* InGaZnO4 in a low-density amorphous state at 4.75 g/cm³, Zn atom (bonded to 4 O; 3.30 Å from the defect) at interstitial H (charge -1; as H on metal; nearest metals In at 1.9 Å, In at 1.9 Å, Ga at 3.2 Å, Ga at 3.2 Å and Zn at 3.3 Å): HSE06 on r2SCAN geometries (remark: such values missed their lab check; a learned potential made the glass; usually not the lowest form at this charge; includes a lasting rearrangement of the glass) ⁶⁷Zn C_Q 19.5 MHz
* interstitial O at the Σ7 (321)[-111] symmetric tilt grain boundary in CsCl-type RuAl, one solute atom per 1.00 nm²: DFT-r2SCAN (remark: not checked against measurements; the host has moments that may be an artifact) Rice-Wang change in work of separation per solute atom, solute at its most stable site on either fracture surface (negative if embrittling) -1.32 eV, work of separation with solute minus that without, per area (solute at the most stable site of either fracture surface) -0.21 J/m2, E_seg^FS (interstitial in bulk RuAl → lowest-energy site on either fracture surface, negative = bound) -2.33 eV
* H loss from CH2NH* to give CHNH* and H* on the Si-terminated (210) facet of TiSi (axis convention b < c < a): rev-vdW-DF2 (remark: this method missed its lab check) transition-state energy relative to the adsorbed reactant 0.66 eV, E_TS − E(gas-phase reactant) -1.04 eV
* *CHNH2 → *CNH2 + *H on the Ni/Si-terminated NiSi(111) facet: RPBE//rev-vdW-DF2 (remark: not checked against measurements) surface reaction energy ΔE, each adsorbate in its own cell 0.42 eV
* NO on bare, buckled-dimer Si0.5Ge0.5(100) with p(2×2) periodicity, coverage 0.82 per nm², reacted: split into N (on Ge and Si) and O (on Ge and Si), 1 N-O bond opened: RPBE-D3//r2SCAN+rVV10 (remark: the same calculation in r2SCAN+rVV10 missed its lab check; one random arrangement of the alloy; other products may be lower) reactive chemisorption energy, gas-phase reference (negative = exothermic) -3.39 eV
* L12 TiRh3: DFT-r2SCAN a-axis lattice constant 3.821 Å [measured: a = 3.822 Å (diffraction)]
* the gas-phase reaction GeH3(OMe) → GeH3 + OMe: ωB97M(2)//PBE0-D3(BJ) (remark: not checked against measurements) bond dissociation enthalpy, ΔH_298 366.7 kJ mol⁻¹
* orthorhombic ZrO2 (space group Pbca, antipolar), film constrained in plane to the (111) net of the polar phase, biaxially strained by +1%, in its own energetically favored orientation: DFT (LDA) (remark: not checked against measurements) shortest pseudocubic lattice parameter 5.018 Å, length of the middle pseudocubic axis 5.049 Å, longest pseudocubic lattice parameter 5.233 Å
* gaseous GeClI, name: chloroiodogermylene: B2GP-PLYP-D3(BJ)//ωB97X-D3(BJ) vertical IP 9.48 eV
* amorphous HfO2 film surface with an areal OH density of 6.7/nm², reaction C6H11O* + H2O → C6H12O + OH* at a full inhibitor layer of 3-hexyne (bound by hexyne + H* → C6H11*; 2.5 per nm²), cell footprint 1.19 nm², gas pressure set to 10 Pa: transition-state theory on HSE06-D3(BJ)//r2SCAN+rVV10 (remark: r2SCAN+rVV10 missed its lab check on layers' densities and losses; one patch of a glass that a learned potential made) Arrhenius activation energy E_a with the adsorbed state as initial state, T = 250 °C 0.82 eV, log k (base 10, k in s⁻¹) for the surface reaction from the adsorbed state at 250 °C 4.9, log10 of the reverse rate constant in s⁻¹ at 250 °C 12.9, Arrhenius activation energy for product desorption into the gas phase at 250 °C 0.56 eV, log10 of the rate coefficient for desorption of the gaseous product in s⁻¹ at 250 °C 12.9, log10 of the reaction probability at 250 °C -4.5
* amorphous In-Ga-Zn-O (In:Ga:Zn = 4:1:1), O atom (neighbours Ga at 1.86 Å (which has 4 O), Zn at 2.01 Å (4 O), In at 2.14 Å (5 O), In at 2.28 Å (5 O); 2.78 Å from the defect) at an O vacancy holding one H (charge +1; as H on metal; the missing O was bonded to 3 In and 1 Ga; nearest metals In at 2.2 Å, In at 2.2 Å, In at 2.3 Å, Ga at 2.4 Å and In at 3.1 Å): LAK on r2SCAN geometries (remark: such values missed their lab check; a learned potential made the glass) C_Q (e²qQ/h) of ¹⁷O -2.85 MHz, electric field gradient asymmetry parameter 0.54
* HfO2 in the tetragonal P42/nmc structure with Be replacing 3.12% of the cations, charge-balanced by vacancies on 1.56% of the O sites, zero stress, one Hf31BeO63 special quasirandom structure (SQS): r2SCAN+rVV10 (remark: the tetragonal cell is distorted, and is tetragonal only on average) volume per cation 32.99 Å^3
* zinc-blende InP in F-43m, no. 216, As_In center, charge +2, atom: In with 4 P at 2.54 to 2.65 Å, 4.2 Å from the defect: PBEsol ΔSCF on r2SCAN geometries (remark: such values missed their lab check, which had only other elements; one k-point can split like atoms by about 0.3 eV) ΔE_B(In 3d) relative to the perfect crystal 0.51 eV
* 103-degree asymmetric grain boundary joining (1 3 -3) and (2 0 -3) planes in TiSi2 with the C54 structure, cell axes named in order of increasing length, a, b, c: LAK + Landauer transport (remark: the same calculation in r2SCAN missed its lab check on pure metals' clean boundaries; a form of nearly equal energy has another resistance) specific resistance 1.42 fΩ m², R̄ 47.1 %, specific Landauer conductance (per unit area) 0.3311 ×10¹⁵ S/m²
* Hf(OtBu)4 adsorbed on W(110), with half a layer of O in threefold hollows (2×1), coverage 0.59 per nm², intact: r2SCAN+rVV10 (remark: not checked against measurements; at best metastable, as a reacted form is lower in r2SCAN+rVV10) adsorption energy, negative when adsorption is favourable -1.44 eV
* amorphous In-Ga-Zn-O (In:Ga:Zn = 5:1:3), In atom (neighbours O at 2.13, 2.16, 2.16, 2.20, 2.24 and 2.25 Å; nearest metal Ga at 2.90 Å; 2.87 Å from the defect) at interstitial H (charge 0; as H on metal; nearest metals Zn at 1.7 Å, In at 2.7 Å, In at 2.9 Å, Zn at 2.9 Å and In at 3.5 Å): HSE06 on r2SCAN geometries (remark: a learned potential made the glass; the structure isn't a minimum in HSE06; this method's Ga and In couplings were 30 to 70% too small in two measured radicals; the isotropic part lacks core polarization; this form is never the stable one in HSE06) isotropic ¹¹⁵In HFCC -44.0 MHz, ¹¹⁵In hyperfine interaction along the principal axis of weakest coupling -42.9 MHz, principal hyperfine parameter A_ii of ¹¹⁵In (second largest in magnitude) -44.0 MHz, largest-magnitude principal value of the ¹¹⁵In hyperfine tensor -45.3 MHz
* YPd in Cmcm: RPBE + Boltzmann transport (remark: the same calculation in r2SCAN missed its lab check) a-axis phonon-limited resistivity at 295 K 15.1 micro-ohm cm, phonon-limited electrical resistivity along b at 295 K 24.6 micro-ohm cm, electron-phonon resistivity at 295 K along [001] 10.2 micro-ohm cm, direction-averaged phonon-limited resistivity at 295 K 14.7 micro-ohm cm
* 5-layer stack of WS2 in AbA BcB CbC BaB AbA stacking, stacking written from the bottom layer up, anion sites capitalized: r2SCAN+rVV10 (remark: not checked against measurements) V_5 − V_4 (mean electrostatic potential at each layer's atoms, layers numbered from the bottom) -7.5 mV, sheet density of electrons donated by layer 4 to layer 5 above 0.05 ×10¹² cm⁻²
* InSb in F-43m, no. 216, coherent twin interface on the (111) plane, rotational twin, periodic images 34 Å apart: HSE06 on r2SCAN geometries (remark: not checked against measurements; the cell has little or no gap) computed E_g without the fault 0.251 eV
* zinc-blende BP, Na_i center: DD-RSH-CAM + a hydrogenic model with r2SCAN's band mass (remark: a lower state may be missing; this method missed its lab check) E(+/0) - E_VBM 1.90 eV, E_CBM - E(+/0) 0.06 eV
* Si3Ge (space group P-4m2) with 12.5% of the Ge atoms replaced by Ga (1.5×10²¹ cm⁻³), ordered alloy phase, periodic dopants in the neutral charge state, undoped r2SCAN lattice vectors, spin-orbit effects omitted: DFT-r2SCAN (remark: not checked against measurements) free-hole-to-acceptor ratio p/N_A 1
* β-Si3N4(0001) with 6.0 OH and 6.0 NH per nm², reaction N-H* + Mo(C6H6)2 → N-Mo(C6H6)(C6H6·H)*, 1.50 nm² cell: optB88-vdW//r2SCAN+rVV10 (remark: r2SCAN+rVV10 missed its lab check on barriers; a higher saddle may lie on the way; a lower path may exist; from a constrained structure, not a true saddle; its electronic state is in doubt; the path was followed in a higher electronic state; the saddle may be that of another motion; the slab has a lower form) activation barrier relative to the adsorbed state 2.76 eV
* Mo(110) + 3.6 Cl nm⁻² (terrace), etch step *MoOCl + *Cl → MoOCl2(g) (the Mo is an adatom, and takes Cl from the terrace), lateral cell area of 1.12 nm²: rev-vdW-DF2//r2SCAN+rVV10 (remark: not checked against measurements) ΔE_reaction (product adsorbed, most stable form found) 0.40 eV
* F dopant at the O site of amorphous In-Ga-O with cation ratio In:Ga = 2:1, O site, original bond lengths 1.90 Å (Ga), 2.03 Å (In), 2.18 Å (In), Fermi energy at the CBM, relative to ½F2 and ½O2: DFT-HSE06 (remark: a learned potential made the glass; not checked against measurements; one site in one model) defect formation energy, q = +1 -1.40 eV